First-principles data

cubic Laves phase ScFe2 by r2SCAN meta-GGA => G 65 GPa, Young's modulus 165 GPa
pašavaite (Pd3Pb2Te2) by r2SCAN+rVV10 => average volume per atom 23.6 Å³/atom [expt.: volume = 23.04 Å³/atom (diffraction)]
Cd3ZnO4 (space group Pmn21) by r2SCAN meta-GGA => average volume per atom 15.0 Å³/atom
monoclinic Ta2O5 (100) (space group C2) by r2SCAN meta-GGA (remark: perhaps lowered by a distortion) => surface energy σ 0.31 J m-2